- Ni(HNO3)(NO3)2 (space group Pc): r2SCAN+U+rVV10 mass density 2.61 g/cm3, decomposition energy (negative if stable) 16 meV atom⁻¹
- tetragonal Nb₅P₄(1 1 0) slab (space group I4/m): r2SCAN (remark: on (110), next to Nb) r2SCAN activation energy for H₂ dissociation from the gas phase 0.3 eV, r²SCAN barrier height ΔE‡ for dissociating adsorbed H₂ 0.58 eV, r2SCAN transition-state energy for H₂ dissociation 0.30 eV, energy of dissociatively adsorbed H₂ with adjacent fragments, using the r²SCAN functional 0.14 eV
- NaHf2N3 (space group P-3m1), neutral N vacancy, N-rich: PBEsol formation energy E_f 3.91 eV
- Ni2Cu5Sn4Ge2Sb2 (space group P-3m1): r2SCAN formation enthalpy 0.01 eV atom⁻¹
- BaPtSb (space group P63/mmc): r2SCAN net spin moment 0.00 μ_B/atom
- monoclinic Cu₂LiKSi₄O₁₀F₂ (space group C2/m): r2SCAN+U formation enthalpy -2.64 eV atom⁻¹
- Mg5Bi2Te2 (space group P-4m2): r2SCAN+rVV10 formation enthalpy -0.61 eV atom⁻¹
- tetragonal Ga₆La (space group P4/nbm), no spin: r2SCAN mass density 6.50 g/cm3, cohesive energy 3.40 eV atom⁻¹, density of states at the Fermi energy 0.168 per eV per atom
- orthorhombic WO₃ (tungsten(VI) oxide) (space group Imm2): r2SCAN formation enthalpy -2.30 eV atom⁻¹; vs experimental value: WO3 (P21/c): formation enthalpy = -842.91 kJ/mol (single crystal, 298.15 K, bomb calorimetry)
- rhombohedral CrB₆O₁₂ (space group R3̄): r2SCAN+rVV10 modulus of rigidity 33 GPa, modulus of elasticity in tension 84 GPa
- orthorhombic NaBiO₃ (sodium bismuthate) (space group Pnma): r2SCAN V/N 12.9 Å^3/atom; vs experimental value: NaBiO3 (R-3): volume = 14.31 Å³/atom (diffraction)
- orthorhombic ScBa₃Sb₃ (space group Cmce): DD-r2SCANH with spin-orbit coupling calculated energy band gap 1.47 eV